Simulation summary

Task: estimate the LDA result for HfTiTaN3 [P-3m1] (-0.75% biaxial strain in the (0001) plane).
Answer: unit-cell parameter a 3.041 Å, c 15.13 Å, ρ 12.32 g cm⁻³, mean nearest-neighbor separation 2.147 Å, shortest Ta–neighbor distance in the first coordination shell 2.160 Å and largest Ta–ligand distance in the first coordination shell 2.177 Å

Task: estimate the PBE+D3(BJ) result for trigonal Ga2S2Se [#164] (external pressure of 1 GPa).
Answer: unit-cell parameter a 3.670 Å, c 9.469 Å, ρ 4.247 g cm⁻³, largest Ga–ligand distance in the first coordination shell 2.355 Å and ΔV/V_0 -2.538 %

Q: What does PBEsol give for monoclinic CoNiGeSi [#4] ((010) biaxial strain, ε = -1.5%)?
A: The unit-cell parameter a is 4.444 Å, the lattice parameter b is 4.607 Å, the c is 4.456 Å, the ρ is 7.947 g cm⁻³, the mean nearest-neighbor separation is 2.330 Å and the shortest Si–neighbor distance in the first coordination shell is 2.303 Å.

Task: estimate the LDA result for rhombohedral SrZrN2 [#166] ((0001) biaxial strain, ε = -2.4%).
Answer: unit-cell parameter a 3.237 Å, c 17.68 Å, ρ 6.423 g cm⁻³, mean nearest-neighbor separation 2.302 Å, shortest N–neighbor distance in the first coordination shell 2.214 Å and largest N–ligand distance in the first coordination shell 2.214 Å
Measurements on unstrained SrZrN2 (R-3m) find a = 3.373, c = 17.676 Å (powder X-ray diffraction).

Task: estimate the PBEsol result for hexagonal Zr3Al3C5 [#194] (+2% axial strain in the [0001] direction).
Answer: unit-cell parameter a 3.322 Å, c 28.01 Å, ρ 5.144 g cm⁻³, mean nearest-neighbor separation 2.145 Å, shortest Zr–neighbor distance in the first coordination shell 2.298 Å and largest Zr–ligand distance in the first coordination shell 2.478 Å
As measured, unstrained Zr3Al3C5 (P63/mmc) has a = 3.347, c = 27.642 Å (powder, X-ray diffraction) and a density of 5.02 g/cm³ (ceramic).

Task: estimate the PBEsol result for tetragonal TlCu4Se3 [#123] (-3% axial strain in the [001] direction).
Answer: unit-cell parameter a 3.883 Å, c 9.797 Å, ρ 7.816 g cm⁻³, mean nearest-neighbor separation 2.533 Å, shortest Tl–neighbor distance in the first coordination shell 3.331 Å and largest Tl–ligand distance in the first coordination shell 3.331 Å
Experimentally, unstrained TlCu4Se3 (P4/mmm) has a = 3.975, c = 9.834 Å.

Task: estimate the PBEsol result for orthorhombic HfTiW2Mo2 [#44].
Answer: unit-cell parameter a 5.228 Å, lattice parameter b 5.297 Å, c 7.442 Å, ρ 12.66 g cm⁻³, mean nearest-neighbor separation 2.772 Å and shortest W–neighbor distance in the first coordination shell 2.629 Å

Q: What does PBE give for orthorhombic Si3Ge2Sn [#44] ((001) biaxial strain, ε = +0.5%)?
A: The unit-cell parameter a is 4.081 Å, the lattice parameter b is 4.087 Å, the c is 17.23 Å, the ρ is 4.024 g cm⁻³, the mean nearest-neighbor separation is 2.465 Å and the shortest Sn–neighbor distance in the first coordination shell is 2.585 Å.